Calculated properties

Formula, Space group, System, Theory, Remark, Result, measured
ZnIrSr2, Amm2, -, LDA, doubtful: it includes the strain energy of another functional's geometry, formation energy -0.22 eV per atom, -
Bi3K3Te2SSe3, Cm, -, r²SCAN, -, highest zone-centre vibration of the computed cell 196.7 cm⁻¹; energy of mixing from KBiSSe and KBiTeSe in the R3m structure 15.58 meV/atom, -
W2HgZn3O8, P1, uniaxial [001] strain of +1.2%, PBEsol, -, "energy relative to the unstrained cell 0.353 meV/atom; uniaxial stress, positive in tension 0.681 GPa", -
Zn2HgBeS4, R3m, "uniaxial [1-100] strain of +1.5%, laterally clamped", r²SCAN, -, "energy relative to the unstrained cell 1.514 meV/atom; uniaxial stress, positive in tension 1.615 GPa", -
Sc3ZnS, Pm-3m, -, HSE06, -, density of states within about 0.2 eV of the Fermi level 0.382 states/eV per atom; shear modulus (Hill average) 54.33 GPa; Young's modulus (Hill average) 132.8 GPa; elastic constant C11 207.1 GPa; elastic constant C12 15.96 GPa; elastic constant C44 36.53 GPa, -
ZnRbCsS, F-43m, -, PET-OMat-S (machine-learned potential), -, formation energy -0.48 eV per atom, -
ZnLa2Ca, P4/mmm, -1.6% (100) biaxial strain, PBEsol+D3(BJ), -, "density of states within about 0.2 eV of the Fermi level 0.874 states/eV per atom; energy relative to the unstrained cell 2.066 meV/atom; mean in-plane stress, positive in tension -0.674 GPa", -
Sn2HfS2Se4, P3m1, -, rVV10, doubtful: two programs disagree under rVV10, hole mass (harmonic mean over directions) 0.877 m_e, -
3R-gallium selenide, -, uniaxial [1-100] strain of +1%, SevenNet-l3i5+D3(BJ) (machine-learned potential), -, volume 24.7 Å³ per atom, unstrained GaSe (P63/mmc): volume = 24.13 Å³/atom (diffraction)
Sn6STe5, P-3m1, under 1 GPa, PBEsol, -, volume 29.1 Å³ per atom, -
GaZn2AuSr, Imm2, constrained to the SrCuZn2Ga lattice, r²SCAN+SOC, -, density of states within about 0.2 eV of the Fermi level 0.432 states/eV per atom, -
hexagonal molybdenum phosphide, -, -, MS2, -, formation energy -0.59 eV per atom, -
SrMgSF2, P4mm, -, r²SCAN, without LO-TO splitting, highest zone-center phonon 391 cm⁻¹, -
PtMoGe, P2_1/m, -, PET-OMat-S (machine-learned potential), -, shear modulus (Hill average) 59.17 GPa; Young's modulus (Hill average) 159.5 GPa; Poisson's ratio (Hill average) 0.348; longitudinal speed of sound in a polycrystal 4.456 km/s; transverse speed of sound in a polycrystal 2.151 km/s; elastic Debye temperature 287.2 K, -
PdCa2H4, I4/mmm, -, HSE06, -, calculated band gap 0.72 eV, -
CrV7, I4/mmm, -, PBEsol, -, bulk modulus 206 GPa, -